Formula; Space group; Method; Result; observed
hexagonal tungsten monocarbide; -; HSE06+D3; "isotropic shear modulus 339 GPa; isotropic Young's modulus 812 GPa; isotropic Poisson's ratio 0.199; elastic constant C11 825 GPa; elastic constant C12 272 GPa; elastic constant C13 186 GPa"; shear modulus = 280 GPa, Young's modulus = 700 GPa (hexagonal), Poisson's ratio = 0.22 (hexagonal), C11 = 720 GPa (single crystal), C12 = 254 GPa (single crystal, ultrasonic pulse-echo), C13 = 267 GPa (single crystal)
NaAlGe; P4/nmm; r2SCANh; volume 21 Å³/atom; volume = 21.46 Å³/atom (diffraction)
Na₂ZnGe₂Se₆; I4/mcm; DFT-PBEsol; volume 25 Å³/atom; volume = 25.62 Å³/atom (293 K, diffraction)
Pb₂V₂O₅(SeO₃)₂; P-1; rev-vdW-DF2; volume 14 Å³/atom; volume = 14.04 Å³/atom (293 K, diffraction)